How well do first-principles methods describe MnHPO3 (P21/c)?

Volume
- calculated, r2SCAN+U: 11.84 Å³/atom
- experiment: 11.80 Å³/atom (diffraction)